Simulation summary

r²SCAN gives rhombohedral CdPb$_{4}$STe$_{4}$ (R-3m, #166) (at 4 gigapascals) a lattice constant a of 4.375 Å, a lattice constant c of 53.31 Å, a density of 8.362 g/cm³, a mean distance to the nearest neighbour of 3.050 Å, a shortest distance from S to its first shell of neighbours of 2.956 Å and a longest distance from S to its first shell of neighbours of 2.956 Å. r2SCAN+D3(BJ)-ATM predicts that monoclinic GeO$_{5}$ScY (C2/c, #15) has a calculated band gap of 4.3 eV. r²SCAN predicts that rhombohedral AuF$_{6}$Fe (R-3, #148) ((10-10) plane strained biaxially by +1.6%) has a net magnetic moment of 0.4 μB per atom. r²SCAN predicts that cubic Cu$_{2}$MgTi (Fm-3m, #225) has a volume of 14 Å³ per atom. Stillinger-Weber (force field) predicts that trigonal S$_{5}$Te$_{3}$Zn$_{8}$ (P3m1, #156) has an elastic constant C44 of 25.06 GPa, a Poisson's ratio (Hill average) of 0.350, a longitudinal speed of sound in a polycrystal of 5.626 km/s, a transverse speed of sound in a polycrystal of 2.702 km/s and an elastic Debye temperature of 317.6 K. PET-MAD-S 1.6 (machine-learned potential) gives tetragonal Al$_{2}$CuLiSe$_{4}$ (I-4, #82) a bulk modulus of 51 GPa. SCAN gives monoclinic copper(II) metaborate (C2/c, #15) (remark: not the ground state) a calculated band gap of 1.0 eV. As measured, CuB2O4 (tetragonal, I-42d) has a band gap of 4.0 eV (single crystal, optical absorption). HSE predicts that cubic K$_{2}$NbO$_{6}$Sb (Fm-3m, #225) (constrained to the K$_{2}$NbBiO$_{6}$ lattice) has a calculated band gap of 3.0 eV.